Simulation summary

Cu4O3 (space group I41/amd), -1.5% biaxial strain in the (001) plane; DFT-PBE; length of lattice vector a: 5.853 angstrom; cell length c: 10.01 angstrom; theoretical density: 5.855 g/cc; average nearest-neighbor distance ⟨dNN⟩: 1.882 angstrom; d_min(Cu–first shell): 1.849 angstrom; maximum distance from Cu to its first-shell neighbors: 2.005 angstrom [measured: unstrained Cu4O3 (I41/amd): a = 5.837, c = 9.932 Å; unstrained Cu4O3 (paramelaconite, tetragonal, I41/amd): density = 6.04 g/cm³]
CuPt-ordered In₀.₅Ga₀.₅Sb (space group R3m), under an applied pressure of 4 GPa; DFT-PBEsol; length of lattice vector a: 4.355 angstrom; cell length c: 21.44 angstrom; theoretical density: 6.054 g/cc; average nearest-neighbor distance ⟨dNN⟩: 2.630 angstrom; d_min(Ga–first shell): 2.586 angstrom; maximum distance from Ga to its first-shell neighbors: 2.634 angstrom